* Cu3As [Pm-3m]: r2SCAN+SOC computed minimum direct band gap 0.884 eV
* rhombohedral Cd2YSbO6 [R3, #146]: M05-2X computed minimum direct band gap 6.940 eV
* rhombohedral Sc2InAl2N5 [R-3m, #166], P = 8 GPa: HSE06 computed minimum direct band gap 2.849 eV
* tetragonal MgAg2SnTe4 [I-4, #82]: HSE06 computed minimum direct band gap 1.129 eV
* monoclinic GeZr2O6 [Cm, #8], using the HfZr2O6 cell parameters: PBEsol computed minimum direct band gap 2.328 eV
* monoclinic Cs2CaCd2Se4 [C2/m, #12]: HSE06 computed minimum direct band gap 2.487 eV
* rhombohedral RbAg2RhF6 [R-3, #148], +1.6% equibiaxial strain in (11-20), other strain components zero: r2SCANh computed minimum direct band gap 3.391 eV
* tetragonal NaH2N [P-42_1m, #113], (001) biaxial strain, ε = -1%: DD-RSH-CAM computed minimum direct band gap 6.147 eV
* rhombohedral TeSO6 [R-3, #148]: PBEsol computed minimum direct band gap 1.463 eV
* rhombohedral Ga2Al3P3As2 [R3m, #160], (0001) biaxial strain, ε = +0.5%: HSEsol computed minimum direct band gap 2.098 eV
* tetragonal ScAl2N3 [I-4m2, #119], -2.25% uniaxial strain parallel to [100]: HSE06 computed minimum direct band gap 3.523 eV
* hexagonal hafnium silicate (HfSiO4) [P6_3mc, #186], using the TiSiO4 cell parameters: HSE06 computed minimum direct band gap 6.460 eV
* rhombohedral Al5As4Sb [R3m, #160]: PBEsol computed minimum direct band gap 0.739 eV
* monoclinic Mg2SrWO6 [C2/m, #12]: r²SCAN computed minimum direct band gap 3.645 eV
* trigonal MgBe5S2Te4 [P3m1, #156]: r2SCAN+SOC computed minimum direct band gap 1.191 eV
* orthorhombic B4P3Sb [Amm2, #38], uniaxially strained by +1.5% along [100], zero transverse strain: PBE0 computed minimum direct band gap 2.041 eV
* trigonal SrGeTeO6 [P312, #149]: HLE17 computed minimum direct band gap 3.866 eV
* orthorhombic KNaCu2Br4 [I222, #23]: HSE06 computed minimum direct band gap 4.225 eV, directionally averaged hole effective mass (harmonic mean) 1.147 m_0
* trigonal GaAl2As3 [P3m1, #156], (10-10) biaxial strain, ε = +2%: HSE06 computed minimum direct band gap 1.727 eV
* monoclinic ScAg3As2O8 [C2/m, #12], P = 8 GPa: HSE06 computed minimum direct band gap 2.938 eV
* orthorhombic Ca2ZnSSe2 [Cmc2_1, #36]: HSE06 computed minimum direct band gap 3.327 eV
* monoclinic Cs2Pb2BrCl5 [Cm, #8]: evGW0@r2SCAN computed minimum direct band gap 5.215 eV
* tetragonal HgCd3Te4 [I-42m, #121]: HSEsol computed minimum direct band gap 0.957 eV [experiment: Cd0.75Hg0.25Te (alloy, F-43m): optical gap = 1.03 eV (film, electrodeposited, annealed at 300 C, optical absorption)]
* K2AgRhF6 [Fm-3m]: PBEsol computed minimum direct band gap 1.314 eV
* tetragonal SnSi9 [I-4, #82], using the GeSi9 cell parameters: B1WC computed minimum direct band gap 1.873 eV
* chalcopyrite copper gallium diselenide [I-42d, #122], P = 0.5 GPa: HSE06 computed minimum direct band gap 1.395 eV [experiment: CuGaSe2 (I-42d) at ambient pressure: band gap = 1.6 eV]
* monoclinic bismuth tantalate (BiTaO4) [Cm, #8]: DD-PBE0 computed minimum direct band gap 5.134 eV [experiment: BiTaO4 (P-1): band gap = 3.06 eV (powder, UV-vis diffuse reflectance)]
* orthorhombic Ba2Zn3S5 [Cmmm, #65]: HSE06 (remark: doubtful) computed minimum direct band gap 1.152 eV
* monoclinic Ge2SSe3 [Cm, #8], (001) biaxial strain, ε = -1.2%: MVS computed minimum direct band gap 1.919 eV
* Sr4GeSeI2 [P2/m]: PBE0 computed minimum direct band gap 1.324 eV
* trigonal Ge3S4Se2 [P3m1, #156]: HSE06+D3(BJ) computed minimum direct band gap 1.300 eV, shear modulus (VRH average) 30.80 GPa, VRH-averaged elastic modulus E 76.00 GPa, elastic stiffness coefficient c11 171.0 GPa, elastic stiffness coefficient c12 46.11 GPa, elastic stiffness coefficient c13 13.47 GPa
* famatinite-type InGa3N4: HSE06 computed minimum direct band gap 2.154 eV [experiment: In0.25Ga0.75N (alloy, wurtzite, P63mc): band gap = 2.71 eV (film, spectroscopic ellipsometry)]